First-principles data

- cadmium carbonate (R3m): r²SCAN volume 11.0 Å³ per atom; vs experiment: CdCO3 (R-3c): volume 11.39 Å³/atom (diffraction)
- LiAg3O2 (Ibam): r²SCAN bulk modulus 80 GPa
- Cl6 Cr1 Cs1 V1 (P3m1): r2SCAN+U computed band gap 1.19 eV
- Fe3 Li1 O4 (P-1): r2SCAN+U formation energy -1.67 eV per atom
- Cl3 Cs2 I1 Sr1 (Pbcm): r2SCAN+rVV10 density 3.41 g/cm³, energy above competing phases 36 meV/atom, cohesive energy 3.69 eV/atom
- CsNaSn2 (C2/c): r²SCAN formation energy -0.35 eV per atom
- TlAcSe2 (Amm2): HSEsol volume 28.1 Å³ per atom
- Eu1 Mg1 Pt1 Sn1 (F-43m): PBE largest atomic moment 6.65 μB, magnetisation 0.00 T, size of the spin polarisation at Fermi level 0.0 %, lead of parallel spins over the best other order -15 meV per magnetic atom
- O1 Si3 Ti5 (P63/mcm): r²SCAN formation energy -1.31 eV per atom
- Mg1 Sc3 (P63/mmc): PBE volume 24.2 Å³ per atom
- Ga3 Ni1 Si2 Y3 (P-62m): r²SCAN magnetic moment 0.00 μB per atom
- Fe1 Ge1 Mg1 (P4/nmm): r2SCAN+rVV10 largest atomic moment 2.68 μB, magnetisation 0.61 T, size of the spin polarisation at Fermi level 8 %, lead of parallel spins over the best other order 7 meV per magnetic atom
- rubidium tetrafluoroborate (Pnma): r²SCAN density 3.15 g/cm³, energy above competing phases -299 meV/atom, cohesive energy 5.00 eV/atom
- Ga3 Ir1 Se3 (R3m): r2SCAN+rVV10 density 7.38 g/cm³, energy above competing phases 101 meV/atom, cohesive energy 4.06 eV/atom
- Cu4 La3 Pb4 (Immm): r²SCAN density 9.45 g/cm³, energy above competing phases 51 meV/atom, cohesive energy 3.95 eV/atom, states at Fermi level 0.27 per eV per atom
- Be2 F8 K3 Li1 (P-3m1): r²SCAN density 2.73 g/cm³, energy above competing phases 2 meV/atom, cohesive energy 4.67 eV/atom
- YRu5Si3B (P4/nmm), no spin: r²SCAN density 8.11 g/cm³, cohesive energy 6.14 eV/atom, states at Fermi level 0.641 per eV per atom
- Gd2 Pt5 S8 (P-4m2): r²SCAN formation energy -1.09 eV per atom
- Ca1 K1 P1 (F-43m): r2SCAN+rVV10 computed band gap 1.88 eV
- Ba1 Bi2 Mg1 Mn1 (Pnma): r²SCAN largest atomic moment 4.28 μB, magnetisation 0.00 T, lead of parallel spins over the best other order -174 meV per magnetic atom
- Cr5 F8 O4 (Cm): r2SCAN+U formation energy -2.68 eV per atom
- LaAlTeO6 (P312): r²SCAN magnetic moment 0.00 μB per atom
- sodium perrhenate (F-43m): r²SCAN bulk modulus 16 GPa
- Li3Mn2NiP3 (P4/nmm): r²SCAN magnetic moment 0.00 μB per atom